{"formula": "Ra3SrSe4", "sg": "Cmmm", "xc": "DFT (r2SCAN)", "computed E_gap [eV]": 2.55}
{"formula": "metallic silver", "case": "+0.75% biaxial strain in the (110) plane", "xc": "SCC-DFTB (tight binding)", "computed E_gap [eV]": 0.00, "observed": "unstrained Ag (Fm-3m): band gap = 0 eV (a metal, no gap)"}
{"formula": "KNaNb2O6", "sg": "R3m", "xc": "mBEEF", "computed E_gap [eV]": 3.26}
{"formula": "PbSSe3Zn3", "sg": "Pmm2", "case": "on the lattice of PbCd3SSe3", "xc": "GLLB-SC", "computed E_gap [eV]": 1.37}
{"formula": "CdSSe3Te2Zn5", "sg": "Cm", "xc": "hybrid DFT (HSE06)", "computed E_gap [eV]": 1.94}
{"formula": "As2PbTe4", "sg": "R-3m", "xc": "MS-B86bl", "computed E_gap [eV]": 0.42}
{"formula": "VAgZn2 intermetallic", "sg": "P4/mmm", "case": "on the lattice of VAgAl2", "xc": "HISS+SOC", "computed E_gap [eV]": 0.00}
{"formula": "Cd3ZnSe3Te", "sg": "Cm", "case": "at 4.5 GPa", "xc": "TASK", "computed E_gap [eV]": 1.94}